crystal & space group & case & method & remark & result & measured \\
\hline
hexagonal YAlO3 & P63/mmc & - & r2SCAN0 & - & length of lattice vector a 3.442 Å; c-axis lattice parameter 11.287 Å & a = 3.68, c = 10.52 Å (diffraction) \\
Mg2Si & Fm-3m & - & MS2 & - & bulk modulus B$_{0}$ 60 GPa & bulk modulus = 55 GPa \\
Al$_{3}$F$_{14}$Na$_{5}$ & P4/mnc & - & DFT (PBE) & - & length of lattice vector a 7.138 Å; c-axis lattice parameter 10.575 Å & a = 7.014, c = 10.402 Å (chiolite, single crystal, 298 K, X-ray diffraction) \\
EuSe2 & I4/mcm & - & vdW-DF-cx & - & m$_{spin}$(Eu) 6.67 μB & - \\
CsErTe$_{3}$Zn & Cmcm & - & MS2 & - & volume 35.7 A^3/atom & volume = 35.01 Å³/atom (153 K, diffraction) \\
YVO4 & I41/amd & on the r2SCAN structure & HSE06 hybrid DFT & - & computed smallest direct band-gap energy E$_{g}$,dir 4.49 eV & band gap = 3.8 eV \\
CaMn2O4 & Pbcm & - & DFT (PBEsol) & in its own antiferromagnetic order & net magnetic moment μ 0.00 μ_B/atom & - \\
roquesite (CuInS$_{2}$) & - & structure relaxed at the r²SCAN level & HSE06 hybrid DFT & - & computed energy gap 1.19 eV & band gap = 1.55 eV (chalcopyrite, direct) \\
rock-salt NaF & Fm-3m & - & LAK & - & zone-center transverse-optic mode frequency ω$_{TO}$ 288 cm^-1 & zone-centre TO phonon = 238.9 cm⁻¹ \\
strontianite (CO$_{3}$Sr) & - & - & revPBE & - & length of lattice vector a 6.295 Å; b-axis length 5.208 Å; c-axis lattice parameter 8.557 Å & a = 5.11 Å (oP20, on the paper's own axes) \\
monoclinic MgO$_{4}$W & - & - & HSE06+D3 & - & length of lattice vector a 4.649 Å; b-axis length 5.632 Å; c-axis lattice parameter 4.887 Å; interaxial angle β 90.54 degrees & a = 4.686, b = 5.674, c = 4.927 Å (powder XRD, on the paper's own axes) \\
Al$_{3}$Pd$_{2}$Sm & P6/mmm & - & r2SCAN+D3 & - & length of lattice vector a 5.376 Å; c-axis lattice parameter 4.196 Å & a = 5.413, c = 4.2 Å (diffraction) \\
InPS$_{4}$ & I$\bar{4}$ & - & r2SCAN meta-GGA & - & cohesive energy 3.41 eV per atom & - \\
delafossite AlCuO$_{2}$ & R$\bar{3}$m & - & r2SCANh & - & length of lattice vector a 2.841 Å; c-axis lattice parameter 16.901 Å & a = 2.86, c = 16.94 Å (3-layer polytype, powder) \\
AsCNb$_{2}$ MAX phase & - & - & LAK & - & C$_{33}$ 357 GPa; C$_{44}$ 163 GPa; C$_{66}$ 113 GPa & - \\
La3CuGeSe7 & P63 & - & revPBE & - & volume 26.9 A^3/atom & volume = 25.46 Å³/atom (diffraction) \\
alpha-SnO & P4/nmm & - & PBE0 & - & computed smallest direct band-gap energy E$_{g}$,dir 3.34 eV & smallest direct gap = 2.27 eV \\
Cu$_{2}$Rb$_{2}$S$_{4}$Ti & P4$_{2}$/mcm & - & vdW-DF2 & - & length of lattice vector a 5.783 Å; c-axis lattice parameter 13.523 Å & a = 5.605, c = 13.154 Å (153 K, X-ray diffraction) \\
Sn2Ta2O7 & Fd-3m & on the r2SCAN structure & G₀W₀@r2SCAN & - & computed smallest direct band-gap energy E$_{g}$,dir 2.83 eV & - \\
1T-S$_{2}$Zr & P$\bar{3}$m1 & - & LAK & - & length of lattice vector a 3.736 Å; c-axis lattice parameter 6.006 Å & a = 3.69, c = 5.87 Å (CdI2 type) \\
orthorhombic O$_{3}$PbSr & - & structure relaxed at the r²SCAN level & LC-ωPBE & - & computed energy gap 5.83 eV & band gap = 1.76 eV (optical) \\
rocksalt OSr & - & - & r2SCAN+D3 & - & high-frequency dielectric constant 3.52 & electronic permittivity = 3.45 (rock-salt) \\
1T-PtS$_{2}$ & P$\bar{3}$m1 & - & PET-OMAD, harmonic, on a structure that the potential relaxed and DFT didn't & without LO-TO splitting & highest Γ-point phonon frequency 322 cm^-1 & PtS2 (P-3m1): highest zone-centre phonon = 343 cm⁻¹ (film, Raman) \\
beta-MgMoO$_{4}$ & C2/m & - & optB88-vdW & - & volume 13.6 A^3/atom & volume = 13.23 Å³/atom (293 K, diffraction) \\
rocksalt OV & Fm$\bar{3}$m & r2SCAN+U relaxed structure & HISS & - & computed energy gap 4.54 eV & - \\
La$_{4}$Ni$_{3}$O$_{10}$ & Cmce & - & B3LYP & - & ΔE$_{f}$ -2.69 eV per atom & - \\
FeTe2O5Br & P21/c & - & RPBE & it relaxed far from the starting structure & ΔE$_{f}$ -0.85 eV per atom & - \\
Cu$_{3}$LiS$_{4}$Ti & P$\bar{4}$3m & structure relaxed at the r²SCAN level & DD-RSH-CAM with spin-orbit coupling & - & computed energy gap 3.23 eV & band gap = 2.23 eV (powder, diffuse reflectance) \\
tetragonal zircon BiO$_{4}$V & - & - & revTPSS & - & ΔE$_{f}$ -1.95 eV per atom & - \\
CaFeO$_{6}$Si$_{2}$ & C2/c & - & HSE06 hybrid DFT & - & computed smallest direct band-gap energy E$_{g}$,dir 3.70 eV & - \\
chalcopyrite AlCuSe$_{2}$ & - & - & revPBE & - & volume 22.8 A^3/atom & volume = 21.54 Å³/atom (diffraction) \\
3R-AgInO$_{2}$ & - & - & DFT (PBE) & - & ΔE$_{f}$ -1.03 eV per atom & - \\